First-principles data

- SnSi$_4$C$_5$ (#119), +1.5% (001) biaxial strain, out-of-plane dimension fixed: DFT (PBE) (remark: without LO-TO splitting) highest zone-center phonon 830 cm⁻¹
- In$_2$AlN$_3$ (#44), -3.6% axial strain in the [001] direction: DFT (PBE) (remark: without LO-TO splitting) highest zone-center phonon 660 cm⁻¹
- epsilon-FeSi (#198): SevenNet-0 (machine-learned potential) (remark: without LO-TO splitting) highest zone-center phonon 400 cm⁻¹; vs measured: highest zone-centre phonon = 454 cm⁻¹ (cubic B20, single crystal, 4 K, far-infrared reflectivity)
- hexagonal InN: DFT (PBE) (remark: without LO-TO splitting) highest zone-center phonon 539 cm⁻¹; vs measured: InN (F-43m): highest zone-centre phonon = 457 cm⁻¹ (film, Raman scattering)
- trigonal Te (P3121), +1.5% biaxial strain in the (10-10) plane: DFT (PBE) (remark: without LO-TO splitting) highest zone-center phonon 129 cm⁻¹; vs measured: unstrained Te (P3221): highest zone-centre phonon = 141 cm⁻¹ (Raman at room temperature)
- MgAl$_2$ (#227): MEAM (force field) (remark: without LO-TO splitting) highest zone-center phonon 413 cm⁻¹
- Ti2CSn MAX phase (P63/mmc), +1.6% biaxial strain in the (0001) plane: WC (remark: without LO-TO splitting) highest zone-center phonon 606 cm⁻¹
- MgCd$_2$TeO$_6$ (#225): SevenNet-l3i5 (machine-learned potential) (remark: without LO-TO splitting) highest zone-center phonon 808 cm⁻¹
- zincblende CdS: MS2 (remark: without LO-TO splitting) highest zone-center phonon 231 cm⁻¹; vs measured: CdS (F-43m): highest zone-centre phonon = 246 cm⁻¹ (film, 4.1 nm, 100 K, in situ resonant Raman)
- cubic ZnS, -2% axial strain in the [111] direction: DFT (PBEsol) (remark: without LO-TO splitting) highest zone-center phonon 287 cm⁻¹; vs measured: unstrained ZnS (F-43m): highest zone-centre phonon = 276.9 cm⁻¹ (inelastic neutron scattering at room temperature)
- Ga$_2$AlPAs$_2$ (#44), (001) plane strained biaxially by +0.5%: DFT (PBE) (remark: without LO-TO splitting) highest zone-center phonon 400 cm⁻¹
- CuO, sheet: SevenNet-0 (machine-learned potential) (remark: doubtful; without LO-TO splitting) highest zone-center phonon 479 cm⁻¹
- wurtzite BeSe (P63mc), -1.5% biaxial strain in the (0001) plane: DFT (PBEsol) (remark: without LO-TO splitting) highest zone-center phonon 574 cm⁻¹; vs measured: BeSe (F-43m): highest zone-centre phonon = 501 cm⁻¹ (film, Raman scattering)
- Ta$_5$W$_3$ (#229): PET-OMat-S (machine-learned potential) (remark: without LO-TO splitting) highest zone-center phonon 188 cm⁻¹
- PbHfO$_3$ (#221), keeping the PbTiO$_3$ lattice: PET-MAD-S 1.6 (machine-learned potential) (remark: without LO-TO splitting) highest zone-center phonon 784 cm⁻¹
- LiCaGaAs2 (P3m1), -3.6% biaxial strain in the (0001) plane: SevenNet-l3i5+D3(BJ) (machine-learned potential) (remark: without LO-TO splitting) highest zone-center phonon 403 cm⁻¹